DFT results

GGA-PBEsol run on ScMn2Al4 in I4/mmm finished: D(E) averaged from about 0.2 eV below to about 0.2 eV above EF = 0.532 states/eV per atom, spin polarisation in the vicinity of the Fermi level = -2.88 %, G_Hill = 76.21 GPa, VRH-averaged elastic modulus E = 187.7 GPa, single-crystal elastic constant C11 = 198.9 GPa, single-crystal elastic constant C12 = 110.3 GPa
SevenNet-l3i5 (machine-learned potential) run on SnZrO3 in Amm2, orthorhombic finished: lowest optical-branch frequency at the BZ center (negative for an imaginary mode) = -139.0 cm-1
SevenNet-l3i5 (machine-learned potential) run on TaPd7 in C2/m, monoclinic finished: ΔHf = -0.3 eV/atom
HSE run on GeSe3 in P21/m, monoclinic (remark: doubtful) finished: computed direct band gap = 0.439 eV
GGA-PBEsol run on Sc3Pd2Cu in P-3m1, trigonal (remark: without LO-TO splitting) finished: maximum zone-center phonon frequency (no LO-TO splitting) = 243 cm-1
HSE run on Ti6O in P-31m, -1.2% biaxial strain in the (11-20) plane finished: volume = 15 A^3/atom [experiment: unstrained Ti6O (P-31m): volume 15.43 Å³/atom (diffraction)]
vdW-DF2 run on TaVW2 in Fm-3m, cubic finished: D(E) averaged from about 0.2 eV below to about 0.2 eV above EF = 0.893 states/eV per atom, Fermi-surface average of vF = 5.451 10⁵ m/s
r2SCAN+D3(BJ) run on SnTeS4 in P-1, triclinic, biaxial ε∥ = +1%, (100) plane finished: electron band mass = 0.54 m0